DFT results

LiAlSe2 (I-42d); DFT-HSE06; calculated Eg^dir 3.968 eV [measured: LiAlSe2 (Pna21): band gap 3.6 eV (powder, optical band gap)]